r2SCAN+rVV10 predicts that alpha-Si3N4 [P31c] has a magnetic moment of 0.00 μB/atom. Boltzmann equation in r2SCAN+rVV10 predicts that Rb₂SnAs₂ [Ibam, #72] has a share of the lattice thermal conductivity that is tunnelling between modes at 300 K by the Boltzmann equation in r2SCAN of 12.37 %, a ratio of the best direction's lattice thermal conductivity to the worst's at 300 K by the Boltzmann equation in r2SCAN of 2.34, a lattice thermal conductivity in its worst direction at 300 K by the Boltzmann equation in r2SCAN of 0.58 W/(m K), a mean width of the phonons, as a share of their frequency, at 300 K by the Boltzmann equation in r2SCAN of 3.83 % and a mean lattice thermal conductivity in r2SCAN with dispersion forces at 300 K of 0.87 W/(m K). r2SCAN+rVV10 gives the (041) surface of SmSnBi [Cmcm] a surface energy of 0.99 J/m2. r²SCAN predicts that In3AsP2 [Imm2] has a formation energy of -0.38 eV/atom. r²SCAN predicts that Ag₂MnGeSe₄ [I-4, #82] has a bulk modulus of 53 GPa. HSE06, without spin-orbit coupling gives Mg3V2O8 [Cmce] a computed band gap in the photodiode of 5.10 eV. r2SCAN+rVV10 with the gap of HSE06, with independent particles gives MgSnSb2 [I-42d] a film's extinction coefficient k at 193 nm of 2.30 and a film's refractive index n at 193 nm of 1.04. r²SCAN predicts that the (103) surface of La2ThS5 [Pnma] (remark: perhaps lowered by a distortion) has a surface energy of 0.72 J/m2. TASK gives TiNb₂O₆ [Pmn2₁, #31] a computed excess of the least direct gap over the band gap in TASK of 0.00 eV. r²SCAN predicts that Ho₃Co₂Al₅ [P4/mbm, #127] (remark: 4f moments left out) has a magnetic moment of 0.00 μB/atom. r²SCAN predicts that the Nb₂VC₂(131) surface [C2/c, #15] has a surface energy of 2.18 J/m2. AMSET without the carriers' screening of phonons (r2SCAN's bands fitted to HSE06's, with spin-orbit coupling) predicts that Ca₃SnSe₄ [P4/mmm, #123] has a mobility of holes at 600 K by AMSET of 61 cm²/(V s), a peak power factor with holes at 600 K by AMSET of 7.6 μW/(cm K²), a Seebeck coefficient with 10¹⁹ holes per cm³ at 600 K by AMSET of 256 μV/K, a peak figure of merit with holes at 600 K for an assumed lattice of 0.38, a mobility of holes at 600 K by AMSET along the second-best axis of 92 cm²/(V s) and a rate at which polar phonons scatter holes in the pure crystal at 600 K of 215.2 per ps. r²SCAN gives RbMoSbO₆ [Ima2, #46] a density of 4.81 g/cm³, an energy above competing phases of -22 meV/atom and a cohesive energy of 4.85 eV/atom. HSEsol predicts that CuMg₂InS₄ [I-42m, #121] has a static dielectric constant of 7.4. HSE predicts that Cd₄Se₃S [I-42m, #121] has a computed least direct gap of 1.65 eV. an optimally tuned hybrid (PBE-based) predicts that SrScIO₆ [P312, #149] has a tuned share of exact exchange at short range of 28.0 % and a spread of the Wannier function that it's tuned on of 1.35 Å². r²SCAN gives VCo2Ni [R-3m] a share of the positive part of the expansion at 300 K that modes with a negative Grüneisen parameter cancel, by r2SCAN of 0.00 %, a mean linear thermal expansion at 300 K in the full quasi-harmonic approximation by r2SCAN of 11.5 10⁻⁶/K and a thermal stress on silicon for each kelvin (from the expansion by r2SCAN) of 3.30 MPa/K. r²SCAN gives CdCN₂ [R-3m, #166] a formation energy of -0.02 eV/atom. HSE predicts that LiTl(CN)₄ [P-43m, #215] has a computed least direct gap of 6.14 eV, a density of 2.11 g/cm³ and an energy above competing phases of 746 meV/atom. G₀W₀@r2SCAN gives Ba₂SmSbO₆ [Fm-3m, #225] (start: r²SCAN) (remark: 4f levels left out) a least direct gap by G0W0 from r2SCAN of 6.45 eV and an excess of the least direct gap over the band gap by G0W0 from r2SCAN of 0.00 eV. r²SCAN predicts that PdSbSe [P2₁3, #198] has a density of 7.82 g/cm³, an energy above competing phases of -71 meV/atom, a cohesive energy of 3.49 eV/atom and a states at Fermi level of 0.42 per eV per atom. Measurements on it find a density of 8.09 g/cm³ (milotaite, calculated from X-ray cell). r²SCAN predicts that the Hf₂Zn(116) surface [I4/mmm, #139] has a work function of 3.57 eV. r²SCAN predicts that the Sc₂AlSi(001) surface [Amm2, #38] has a surface energy of 1.08 J/m2. r2SCAN+rVV10 gives CaBi₂O₆ [P-31m, #162] a density of 7.05 g/cm³, an energy above competing phases of 35 meV/atom and a cohesive energy of 4.25 eV/atom. optB86b-vdW predicts that RbIrSi [P4/nmm, #129] has a density of 6.77 g/cm³, an energy above competing phases of 51 meV/atom and a states at Fermi level of 0.15 per eV per atom. r2SCAN+U predicts that Fe₂AlO₂(BO₃) [Pbam, #55] has a bulk modulus of 184 GPa. HSE gives ScInS₃ [Fddd, #70] (temperature: 300) a lattice thermal conductivity in its best direction at 300 K by the Boltzmann equation in HSE06 of 1.48 W/(m K), a mean lattice thermal conductivity with one isotope of each element at 300 K by the Boltzmann equation in HSE06 of 1.25 W/(m K), a share of the heat-carrying phonons' scattering that is by four-phonon collisions at 300 K by the Boltzmann equation in HSE06 of 16.1 %, a free path beyond which half of the heat is carried at 300 K by the Boltzmann equation in HSE06 of 14.8 nm, a lattice thermal conductivity along a at 300 K by the Boltzmann equation in HSE06 of 1.48 W/(m K) and a lattice thermal conductivity along b at 300 K by the Boltzmann equation in HSE06 of 1.01 W/(m K). r2SCAN+U+rVV10 predicts that Rb₃Mo₂Br₉ [P6₃/mmc, #194] has a shear modulus of 5 GPa and a Young's modulus of 12 GPa. GGA-PBEsol predicts that VPd [P4/mmm, #123] has a density of 9.60 g/cm³, an energy above competing phases of 32 meV/atom and a states at Fermi level of 0.91 per eV per atom. r2SCAN+rVV10 gives the NaDyS₂(0001) surface [R-3m, #166] a surface energy of 0.69 J/m2. r²SCAN predicts that RbPO₃ [P2₁/c, #14] has a formation energy of -2.45 eV/atom. In the lab, RbPO3 (P21/c) shows a formation enthalpy of -1237 kJ/mol, or -2.565 eV/atom (298.15 K, National Bureau of Standards evaluation of decomposition pressures). r²SCAN predicts that the SrAu₃Ga₄(211) surface [P4/mmm, #123] has a surface energy of 0.85 J/m2.